In experiments on FePt (P4/mmm), the ordered moment is 2.8 μB (for Fe, by neutron diffraction, on a bulk sample).
Task: estimate the GGA-PBEsol result for fct FePt.
Answer: N(E) within ~0.2 eV of E$_F$ 0.644 states/eV per atom, Fermi velocity averaged over the Fermi surface 5.069 10⁵ m/s, near-E$_F$ spin polarization -35.53 % and maximum spin magnetic moment on a single atom 2.851 Bohr magnetons

Task: estimate the GGA-PBEsol result for a sheet of TaWS3Se (+1% uniaxial strain in its plane, at right angles to a shortest lattice vector) (remark: doubtful).
Answer: work function φ 5.7 eV

Task: estimate the r²SCAN result for ordered TiPtGe$_{0.5}$Si$_{0.5}$ in Pmn2$_1$ (-1% [010] uniaxial strain).
Answer: lattice constant a 3.850 angstrom, b lattice parameter 6.335 angstrom, c lattice constant 7.444 angstrom, crystallographic density D$_x$ 10.73 g/cm³, ⟨d$_{NN}$⟩ 2.493 angstrom and shortest center-to-vertex distance in the Ti coordination polyhedron 2.642 angstrom

Q: What does LAK give for Au3 Cu3 Sb2 in Pmm2 (remark: doubtful: it includes the strain energy of another functional's geometry)?
A: The E$_{form}$ is 0.2 eV atom⁻¹.

Task: estimate the GGA-PBE result for Cr1 Na6 P4 in P6$_3$mc.
Answer: maximum spin magnetic moment on a single atom 0.000 Bohr magnetons

Task: estimate the r²SCAN result for ordered Ge$_{1.5}$Si$_{1.5}$N$_4$ in P$\bar{6}$ (biaxial ε$_∥$ = +2%, (0001) plane).
Answer: frequency of the lowest Γ-point optical mode (negative values denote imaginary frequencies) 146.9 cm^-1

Q: What does GGA-PBE give for N3 Nb2 Si1 in P$\bar{3}$m1 (biaxial ε$_∥$ = -3.6%, (0001) plane)?
A: The lattice constant a is 2.757 angstrom, the c lattice constant is 16.91 angstrom, the crystallographic density D$_x$ is 7.634 g/cm³, the ⟨d$_{NN}$⟩ is 2.039 angstrom, the shortest center-to-vertex distance in the N coordination polyhedron is 1.882 angstrom and the maximum first-shell bond length around nitrogen is 2.195 angstrom.

Task: estimate the GW (G₀W₀@LDA) result for Au3 O2 Tl1 in P$\bar{3}$m1.
Answer: calculated E$_g$ (direct) 1.864 eV

Task: estimate the GGA-PBEsol result for Bi1 Ce2 O2 in I4/mmm.
Answer: net spin moment 0.2 μB per atom

In experiments on Pt1 S2 (P-3m1), the volume is 18.26 Å³/atom (diffraction).
Q: What does rVV10 give for Pt1 S2 in P$\bar{3}$m1?
A: The average volume per atom is 19 Å³ per atom.

Task: estimate the r²SCAN result for Mo2 P4 Ta1 V1 in Pmm2.
Answer: N(E) within ~0.2 eV of E$_F$ 0.432 states/eV per atom

Q: What does GGA-PBEsol give for ordered ZnS$_{0.8}$Te$_{0.2}$ in I$\bar{4}$m2?
A: The orientationally averaged effective hole mass (harmonic average) is 0.452 mₑ.

Q: What does GGA-PBEsol give for Al2 C3 Zr5 in R$\bar{3}$m (biaxial ε$_∥$ = -1.5%, (0001) plane)?
A: The N(E) within ~0.2 eV of E$_F$ is 0.312 states/eV per atom, the total energy per atom referenced to zero strain is 8.131 meV per atom and the mean in-plane stress σ$_∥$ (positive = tensile) is -5.286 GPa.

Q: What does GGA-PBE give for ordered SnSe$_{0.5}$Te$_{0.5}$ in R$\bar{3}$m (+1.5% [1$\bar{1}$00] uniaxial strain)?
A: The total energy per atom referenced to zero strain is 1.117 meV per atom and the uniaxial stress (tension positive) is 0.796 GPa.

Q: What does GGA-PBE give for Pb3 S2 Se1 in P$\bar{3}$m1 (remark: doubtful)?
A: The CBM effective mass is 0.14 mₑ.

Q: What does GGA-PBE give for Ti2CoCu in P4/mmm (-2% uniaxial strain along [100])?
A: The N(E) within ~0.2 eV of E$_F$ is 1.149 states/eV per atom and the Fermi velocity averaged over the Fermi surface is 2.830 10⁵ m/s.